Crystal  Space group  Case  Theory  Remark  Result  expt.
HgTe  F-43m  +0.8% uniaxial strain along [001]  DFT (PBEsol)  without LO-TO splitting  highest optical phonon frequency at Γ 110 1/cm  HgTe (zinc blende, F-43m): highest zone-centre phonon = 116 cm⁻¹ (film, 1.5 K, resonant Raman scattering)
altaite (lead telluride)  -  under biaxial strain of +2% in the (001) plane  DFT (PBEsol)  -  strain energy 9.958 meV/atom; average of the two in-plane principal stresses (tension taken as positive) 2.264 GPa  -
trigonal tellurium  No. 152  -  revPBE  doubtful: it relaxed to a cell whose proportions differ from the given one's by over 8%  stiffness matrix element C13 10.57 GPa; stiffness matrix element C33 49.26 GPa; stiffness matrix element C44 19.04 GPa; Poisson's ratio (Voigt–Reuss–Hill average) 0.161; isotropic aggregate V_P 1.982 km/s; transverse sound velocity v_t of the polycrystalline aggregate 1.259 km/s  C13 = 25.7 GPa (single crystal), C33 = 70.8 GPa (single crystal), C44 = 31.2 GPa (trigonal, single crystal, constant electric field), Poisson's ratio = 0.33 (hexagonal), longitudinal speed of sound = 2610 m/s (hexagonal, 293 K), transverse speed of sound = 1.41 km/s (polycrystal, 98% dense, ultrasonic pulse-echo)
MgSO  No. 160  +1.6% biaxial (0001) strain at constant perpendicular cell length  CHGNet 0.3.0 (machine-learned potential)  -  strain energy 2.639 meV/atom; average of the two in-plane principal stresses (tension taken as positive) 1.454 GPa  -
aluminum gallium phosphide (AlGa2P3)  No. 9  -  DFT (PBE)  -  V/N 21.0 Å³/atom  -
NiAgCu4Al2 intermetallic  No. 160  [11-20] axis strained uniaxially by +0.8%  DFT (PBEsol)  -  average transverse strain -0.341 %  -
rubidium vanadium niobium oxide (RbV3NbO9)  No. 31  -  PBE+U  -  maximum site-projected spin moment 1.080 μ_B  -
Ge3Si  Pmn21  +1.5% uniaxial strain along [001]  DFT (PBE)  -  computed bandgap 0.00 eV  -
CsGeFI2  No. 123  -  r2SCAN meta-GGA  -  modulus of rigidity (Hill average) 15.12 GPa; E_VRH 38.39 GPa; stiffness matrix element C11 53.92 GPa; stiffness matrix element C12 6.81 GPa; stiffness matrix element C13 16.02 GPa  -
lithium bismuth niobium oxide (Li2BiNbO6)  No. 38  [010] axis strained uniaxially by -1.5%  DFT (PBEsol)  -  strain energy 0.876 meV/atom; σ_uniaxial (tensile > 0) -1.230 GPa  -
NaInI4 (sodium tetraiodoindate)  -  2D form  DFT (PBE)  -  valence band maximum below the vacuum level 6.38 eV  -
GeSi7  No. 146  under biaxial strain of -1.5% in the (0001) plane  PET-OMAD-S (machine-learned potential)  -  strain energy 3.099 meV/atom; average of the two in-plane principal stresses (tension taken as positive) -1.908 GPa  -
CuCo2S4  Fd-3m  at 10 GPa  DFT (PBEsol)  -  lattice parameter a 9.130 Å; crystallographic density D_x 5.406 g/cm3; mean NN distance 2.167 Å; minimum distance from Co to its nearest neighbors 2.181 Å; maximum distance from Co to its first-shell neighbors 2.181 Å; volumetric change -6.236 %  CuCo2S4 (carrollite, Fd-3m) at ambient pressure: density = 4.84 g/cm³; CuCo2S4 (spinel (H1_1), Fd-3m) at ambient pressure: a = 9.48 Å
Bi2InSb3Se9  -  sheet  HSE06@PBE  -  computed bandgap 1.10 eV  -
Ba2BiNbO6  Pmm2  -  r2SCAN meta-GGA  doubtful: it includes the strain energy of another functional's geometry  ΔE_f -2.57 eV/atom  -
hafnium titanium selenide (Hf2TiSe6)  No. 164  -  DFT (PBE)  doubtful  density of electronic states g(E) within roughly 0.2 eV on either side of the Fermi level 0.146 states/eV per atom  -